DFT results

Sr2HfTiN4 (space group #12) | revPBE (remark: doubtful: the gap is so narrow that the bands may be crossed or inverted) | calculated minimum vertical band gap 0.538 eV
CoSi2 (cobalt disilicide) (space group #191) | PET-OMat-S (machine-learned potential) | average volume per atom 13 A^3/atom [measured: CoSi2 (Fm-3m): volume 12.87 Å³/atom (diffraction)]
Ta2Cu (space group #123) | SevenNet-l3i5 (machine-learned potential) (remark: doubtful: it relaxed to a cell whose proportions differ from the given one's by over 8%; without LO-TO splitting) | maximum zone-center phonon frequency (no LO-TO splitting) 221 cm^-1
PdNi3 (space group #65), -1.2% biaxial strain in the (100) plane | PBE | average DOS within approximately ±0.2 eV of the Fermi level 1.569 states/eV per atom | spin polarization near EF -78.40 % | largest single-site spin moment (m_max) 0.755 μB
Cu3Bi2 (space group #164) | PET-OMAD-S (machine-learned potential) | formation energy 0.1 eV atom⁻¹
Fe2SSe (space group P21/m), -3% uniaxial strain along [100] | PBE (remark: doubtful) | average DOS within approximately ±0.2 eV of the Fermi level 0.406 states/eV per atom | spin polarization near EF 24.89 %
NaO (disodium peroxide) (space group #189) | HSE06@PBE | calculated bandgap energy 4.0 eV
Na4TeO5 (space group #2) | PBEsol | CBM effective mass 0.43 m_0
Na2YTe2F (space group Cmmm) | WC | directional harmonic mean hole mass ⟨1/mh*⟩⁻¹ 0.690 m_0 | Voigt–Reuss–Hill shear modulus 20.15 GPa | Young's modulus E in the Hill approximation 51.46 GPa | ν_VRH 0.277 | polycrystalline longitudinal elastic wave velocity vl 4.013 km s⁻¹
Pd3Au3Sn2 (space group Pmm2), at 4 GPa | PET-OMat-S (machine-learned potential) | average volume per atom 17 A^3/atom
YScO3 (yttrium orthoscandate) (space group #62) | MS2 | directional harmonic mean hole mass ⟨1/mh*⟩⁻¹ 0.993 m_0
AlBNAs (space group #187) | PBE0 | calculated minimum vertical band gap 1.625 eV
C54 titanium disilicide (space group #70), -1% uniaxial strain along [010] | PBEsol | average volume per atom 14 A^3/atom [measured: unstrained TiSi2 (Fddd): volume 14.14 Å³/atom (diffraction)]
HfWO5 (space group #6), +1.5% biaxial strain in the (100) plane | PBE | average volume per atom 14 A^3/atom
tetragonal germanium oxide, +1.6% biaxial strain in the (001) plane | MACE-MPA-0 (machine-learned potential) | lowest zone-center optical phonon frequency (negative if imaginary) 160.2 cm^-1
ordered CdSe0.5Te0.5 (space group #115) | r2SCAN | total-energy difference E − E_P-3m1 -139.9 meV/atom
LaTiNS2 (space group #24) | MACE-MPA-0 (machine-learned potential) (remark: without LO-TO splitting) | maximum zone-center phonon frequency (no LO-TO splitting) 597 cm^-1
Ge4S2SeTe (space group Pm), +2% biaxial strain in the (001) plane | HSE06@PBE | calculated minimum vertical band gap 1.243 eV
LaZnSbO (space group #129) | SevenNet-0+D3(BJ) (machine-learned potential) | second-order elastic constant C44 24.55 GPa | ν_VRH 0.327 | polycrystalline longitudinal elastic wave velocity vl 3.639 km s⁻¹ | aggregate shear-wave velocity VS 1.846 km s⁻¹ | θD from the mean sound velocity 223.9 K
Pt3Au (space group #221) | LDA | average DOS within approximately ±0.2 eV of the Fermi level 1.033 states/eV per atom | average Fermi velocity 4.075 10⁵ m/s
TaWMo2Si8 (space group #35), at 6 GPa | PBEsol | average volume per atom 13 A^3/atom
FeCoPt (space group #12) | PBEsol | net spin moment 1.6 Bohr magnetons per atom
SiO2 (silicon dioxide) (space group #141) | PBEsol | calculated minimum vertical band gap 6.806 eV [measured: SiO2 (P42/mnm): optical gap 8.75 eV (single crystal, 290 K, optical absorption threshold)]
HfSiO4 (hafnium orthosilicate) (space group #216) | B3LYP | calculated minimum vertical band gap 6.616 eV
ReMoS2Te2 (space group #156), -2% biaxial strain in the (0001) plane | r2SCAN | calculated bandgap energy 0.0 eV
TiTaNbC3 (space group #164), P-3m1 order with 0% unlike pairs | TPSS (remark: doubtful: it includes the strain energy of another functional's geometry) | E_rel (reference: P-3m1 ordering, 33% unlike pairs) 9.080 meV/atom
La2Ag2Hf3O10 (space group #139) | LDA | calculated bandgap energy 1.5 eV
Na3LiZn2S4 (space group #44) | PBEsol | CBM effective mass 0.23 m_0
ilmenite NaSbO3 (space group R-3) | r2SCAN | average volume per atom 13 A^3/atom [measured: volume 12.92 Å³/atom (diffraction)]
TaSF2 (space group P4/mmm), +2% biaxial strain in the (001) plane, other dimensions held | LDA | average DOS within approximately ±0.2 eV of the Fermi level 0.461 states/eV per atom | average Fermi velocity 5.064 10⁵ m/s | mean in-plane normal stress in the tension-positive convention 5.732 GPa
tetragonal lead titanium oxide (space group #99) | HSE06 | calculated bandgap energy 2.9 eV
Ga4Te2SeS, nanosheet, -1% uniaxial strain along a shortest lattice vector | LDA | calculated minimum vertical band gap 1.504 eV